DFT results

Cd3SnAt8 in Pm
functional: rVV10
formation energy: -0.59 eV per atom

MgPtPdAu in Pmmm
functional: r2SCAN+rVV10
density of states within about 0.4 eV of the Fermi level: 0.542 states/eV per atom

Zr4NbZn3 in P4/mmm, Cr substituting for Nb, 1 in 4
functional: GGA-PBEsol
substitution energy: 0.34 eV

rock-salt magnesia, Pd_{Mg} center, sublattice concentration 1/27
functional: LDA+U
net spin moment of the cell: 2 μB
largest spin moment on one atom: 1.173 μB

Au3InAl in P21/m
functional: PET-MAD-S 1.6 (machine-learned potential)
lowest optical phonon at the zone centre (negative if imaginary): 30.33 cm⁻¹

MgHfSn2 in R-3m, (10-10) surface, 8.6 Å film
functional: AM05
remark: doubtful: it includes the strain energy of another functional's geometry
surface energy: 1.03 J/m²

Rb2TeBr3ClI2 in Cm
functional: GGA-PBEsol
formation energy: -1.16 eV per atom

W2MoCrN4 in P-62m
functional: PET-OMat-S (machine-learned potential)
formation energy: -0.37 eV per atom

CuC4NH3I in P-1
functional: HSE06+D3
computed band gap: 2.01 eV
lab value: optical gap 2.28 eV (powder, diffuse reflectance)

Y2Pt2Bi in P4/mbm
functional: PET-OMAD-S (machine-learned potential)
bulk modulus: 102 GPa

FrOsF6 in R-3, neutral Li_{i} center, simulation box of 24 atoms
functional: HSE06
remark: doubtful
computed widest gap near the Fermi level: 2.018 eV

Hg2ZnSTe2 in Cm
functional: HSE06
computed widest gap near the Fermi level: 0.279 eV
computed gap between filled and empty levels: 0.279 eV